Computed values

face-centered cubic Rh(111) surface, 8.7 Å thin film
functional: MACE-MPA-0 (machine-learned potential)
specific surface energy: 1.96 J/m²

HfTi₂VO₈ (#10)
functional: GGA-PBEsol
mean separation ⟨d⟩ between titanium and its 6 closest neighbors: 1.965 Å

Y₂Lu₂S₅O (#5)
functional: MACE-MPA-0 (machine-learned potential)
incompressibility: 75 GPa

BaSrZrRuO₆ (#47)
functional: WC
mean density of states in a window of roughly ±0.4 eV centred on EF: 0.339 states/eV per atom
spin polarization around the Fermi energy: -15.69 %
max. atomic spin moment ms: 0.952 μB

TiVO₄, ultrathin sheet
functional: GGA-PBEsol
net spin moment: 0.17 μB per atom

Ti₂WSi₆ (#21)
functional: LAK
remark: doubtful: it includes the strain energy of another functional's geometry
formation energy: -0.36 eV/atom

Ti₂S₃Se (#156), neutral S vacancy (site 1 of 3), vs. pure elements, 24 atoms/cell
functional: r²SCAN
remark: doubtful: it includes the strain energy of another functional's geometry
defect formation energy: 2.89 eV

W2MoS3Se3 (Cm), sheet, 2 layers
functional: PBE+D3(BJ)
mean nearest-neighbor separation: 2.448 Å
thickness d from the bottommost to the topmost atom: 9.717 Å
mean interlayer d-spacing: 6.287 Å

Ti₂GeO₆ (#5)
functional: rigid-ion Morse (force field)
remark: doubtful
aggregate shear-wave velocity VS: 2.657 km s⁻¹
Debye temperature (elastic): 339.1 K

Pb₅S₃SeTe(112̄0) surface (#160), 6.4 Å thin film
functional: HSEsol
calculated bandgap: 0.96 eV

eta2-AlCu, Co substituting for Cu (site 3 of 3), 1/15 substitution
functional: DFT-LDA
ΔE_sub: -0.83 eV

Ge₂CO₂ (#119), ultrathin sheet, 5 ML
functional: HSE06@PBE
ionization potential: 8.46 eV

Pt3Se4S2 (R3)
functional: r²SCAN
remark: doubtful
mean density of states in a window of roughly ±0.4 eV centred on EF: 0.154 states/eV per atom

wurtzite ZnTe(101̄0) surface, 11.3 Å thin film
functional: PBE0@PBE
calculated min. direct gap: 3.092 eV
experiment: ZnTe (P63mc): band gap = 2.3 eV (nanostructure, micro-photoluminescence of single nanowires at room temperature)

Hf₃ZrN₄ (#44)
functional: r²SCAN
mean density of states in a window of roughly ±0.2 eV centred on EF: 0.239 states/eV per atom

chalcopyrite CdGeAs2 (I-42d), (110) surface, 6.3 Å film
functional: GGA-PBEsol
ionization potential: 5.10 eV

ZrTi₃N₄(010) surface (#12), 7.6 Å thin film
functional: GGA-PBEsol
mean density of states in a window of roughly ±0.2 eV centred on EF: 0.513 states/eV per atom

In5P2As2Sb (I-4m2)
functional: GGA-PBEsol
incompressibility: 56 GPa

CdSnPSb (#160), S substituting for P, 1/7 substitution
functional: PBE+D3(BJ)
remark: doubtful: it includes the strain energy of another functional's geometry
ΔE_sub: -1.02 eV

ScNbO4 (I41/a)
functional: MACE-MPA-0 (machine-learned potential)
volume per atom: 11.4 Å³/atom

CoNiGe₂(010) surface (#26), 11.9 Å thin film
functional: GGA-PBE
mean nearest-neighbor separation: 2.330 Å
film thickness measured between the outermost atomic centers: 10.49 Å
minimum distance between any two atoms: 2.294 Å

Ga₄AlSb₅(112̄0) surface (#160), 8.7 Å thin film
functional: PBE0
ionization potential: 5.24 eV

Tl₃AsSe₃ (#160)
functional: GGA-PBEsol
volume per atom: 27.7 Å³/atom
experiment: volume = 28.50 Å³/atom (diffraction)

rock-salt CsCl (Fm-3m)
functional: GGA-PBE
remark: doubtful: it includes the strain energy of another functional's geometry
formation energy: -2.01 eV/atom
experiment: CsCl (Pm-3m): formation enthalpy = -442.9 kJ/mol, or -2.295 eV/atom (compiled standard enthalpy)

LuGaO3 (R3c)
functional: PBE+D3(BJ)
remark: doubtful: it includes the strain energy of another functional's geometry
formation energy: -2.69 eV/atom

CoPtCu(112̄0) surface (#156), 4.0 Å thin film
functional: GGA-PBEsol
mean density of states in a window of roughly ±0.2 eV centred on EF: 1.264 states/eV per atom
spin polarization around the Fermi energy: -62.17 %
max. atomic spin moment ms: 2.006 μB

InGaAlAs₃(010) surface (#8), 4.2 Å thin film
functional: GGA-PBE
ionization potential: 5.31 eV

W2MoS6, sheet
functional: PBEsol0
conduction band minimum below the vacuum level: 3.56 eV

H4FeMnO4 (P2/m), sheet, 2 layers
functional: rVV10
remark: not the ground state
cleaving energy: 0.62 J/m²

GeSiO4 (P21/c), (010) surface, 8.7 Å film
functional: GGA-PBE
ionization potential: 8.37 eV

CuAu₇ (#225)
functional: optB88-vdW
mean density of states in a window of roughly ±0.4 eV centred on EF: 0.301 states/eV per atom

MgAl₄ (#166)
functional: GGA-PBE
mean density of states in a window of roughly ±0.2 eV centred on EF: 0.426 states/eV per atom